- LiScS2 (space group P3m1): SCAN (remark: doubtful: it includes the strain energy of another functional's geometry) E_form -2.05 eV per atom
- In2GaN3 (space group P-3m1): LDA (remark: doubtful: it includes the strain energy of another functional's geometry) E_form -0.25 eV per atom
- ordered Mg0.5Cd0.5Se (space group P3m1): PBEsol E_form -0.89 eV per atom
- Pt2Mo5Ta (space group P-4m2): r2SCAN E_form -0.18 eV per atom
- Al2CaSi2 (space group P-3m1): r2SCAN E_form -0.36 eV per atom
- Au2Sc (space group I4/mmm): PET-OMAD-S (machine-learned potential) E_form -0.85 eV per atom; vs experiment: formation enthalpy -250.2 kJ/mol (high-temperature direct synthesis calorimetry)
- InCuSe2 (space group R-3m): PBE E_form -0.29 eV per atom; vs experiment: InCuSe2 (I-42d): formation enthalpy -200 kJ/mol
- CuIrW2 (space group Pmm2): r2SCAN+D3(BJ)-ATM E_form 0.03 eV per atom
- GeO2 (space group Cc): MACE-MPA-0 (machine-learned potential) E_form -1.79 eV per atom; vs experiment: GeO2 (hexagonal, P3121): formation enthalpy -551 kJ/mol (298 K)
- ScGaPAs (space group R3m): PET-OMAD-S (machine-learned potential) E_form -0.57 eV per atom
- K3Na5S4 (space group P-43m): PBEsol E_form -1.02 eV per atom
- Tl3Lu (space group Pm-3m): LDA E_form -0.25 eV per atom
- RuCuTi2 (space group P4/mmm): MACE-MPA-0 (machine-learned potential) E_form -0.39 eV per atom
- PtIr (space group P-6m2): PBEsol E_form 0.18 eV per atom
- Al2SrGe2 (space group P-3m1): MACE-MPA-0 (machine-learned potential) E_form -0.39 eV per atom
- ordered InP0.75As0.25 (space group R3m): PET-OMAD-S (machine-learned potential) E_form -0.20 eV per atom